{"compound": "trigonal MoW2TaN4", "space_group": "No. 156", "method": "PET-OMAD-S (machine-learned potential)", "remark": "without LO-TO splitting", "highest phonon wavenumber at q = 0 (without LO–TO splitting) [1/cm]": 726}
{"compound": "BO2N", "system": "nanosheet, uniaxially strained in-plane by +1%, normal to a shortest lattice vector, remaining dimensions unchanged", "method": "rev-vdW-DF2", "remark": "without LO-TO splitting", "highest phonon wavenumber at q = 0 (without LO–TO splitting) [1/cm]": 1284}
{"compound": "ReTeMo2O12", "space_group": "I4mm", "method": "PET-OMAD-S (machine-learned potential)", "remark": "without LO-TO splitting", "highest phonon wavenumber at q = 0 (without LO–TO splitting) [1/cm]": 977}
{"compound": "In2AlP2Sb", "space_group": "I-4m2", "method": "DFT (PBE)", "remark": "without LO-TO splitting", "highest phonon wavenumber at q = 0 (without LO–TO splitting) [1/cm]": 363}
{"compound": "trigonal Zn2NCl", "space_group": "No. 156", "system": "+1% biaxial strain parallel to (0001)", "method": "PBE+D3(BJ)", "remark": "without LO-TO splitting", "highest phonon wavenumber at q = 0 (without LO–TO splitting) [1/cm]": 587}
{"compound": "tetragonal Ni6PtFe", "space_group": "No. 123", "method": "PET-OMat-S (machine-learned potential)", "remark": "without LO-TO splitting", "highest phonon wavenumber at q = 0 (without LO–TO splitting) [1/cm]": 273}
{"compound": "niningerite (magnesium monosulfide)", "method": "PET-OMAD-S (machine-learned potential)", "remark": "without LO-TO splitting", "highest phonon wavenumber at q = 0 (without LO–TO splitting) [1/cm]": 250, "observed": "highest zone-centre phonon = 240 cm⁻¹ (infrared spectroscopy)"}
{"compound": "L12 Ni3Cu", "method": "DFT (PBEsol)", "remark": "without LO-TO splitting", "highest phonon wavenumber at q = 0 (without LO–TO splitting) [1/cm]": 294}
{"compound": "tetragonal AgBS2", "space_group": "No. 122", "method": "DFT (PBE)", "remark": "without LO-TO splitting", "highest phonon wavenumber at q = 0 (without LO–TO splitting) [1/cm]": 625}
{"compound": "MgLu2O4", "space_group": "I4/mmm", "system": "at 1.5 GPa", "method": "DFT (PBE)", "remark": "doubtful; without LO-TO splitting", "highest phonon wavenumber at q = 0 (without LO–TO splitting) [1/cm]": 863}
{"compound": "diamond-cubic germanium", "space_group": "No. 227", "method": "DFT-LDA", "remark": "without LO-TO splitting", "highest phonon wavenumber at q = 0 (without LO–TO splitting) [1/cm]": 296, "observed": "highest zone-centre phonon = 300.7 cm⁻¹ (diamond, single crystal, 298 K, Raman scattering)"}
{"compound": "monoclinic ordered Ge0.125Si0.875", "space_group": "No. 6", "system": "+1.2% strain applied along the [001] axis", "method": "GFN1-xTB (tight binding)", "remark": "without LO-TO splitting", "highest phonon wavenumber at q = 0 (without LO–TO splitting) [1/cm]": 439}
{"compound": "rhombohedral magnesium metastannate (MgSnO3)", "space_group": "No. 155", "method": "rigid-ion Morse (force field)", "remark": "without LO-TO splitting", "highest phonon wavenumber at q = 0 (without LO–TO splitting) [1/cm]": 765}
{"compound": "MoSi2-type CuHf2", "method": "DFT (PBEsol)", "remark": "without LO-TO splitting", "highest phonon wavenumber at q = 0 (without LO–TO splitting) [1/cm]": 162}
{"compound": "orthorhombic barium dihydride", "method": "DFT (PBEsol)", "remark": "without LO-TO splitting", "highest phonon wavenumber at q = 0 (without LO–TO splitting) [1/cm]": 968}
{"compound": "WC-type niobium(III) nitride", "system": "strained +2.4% in shear between [1-100] and [11-20]", "method": "DFT (PBEsol)", "remark": "without LO-TO splitting", "highest phonon wavenumber at q = 0 (without LO–TO splitting) [1/cm]": 547}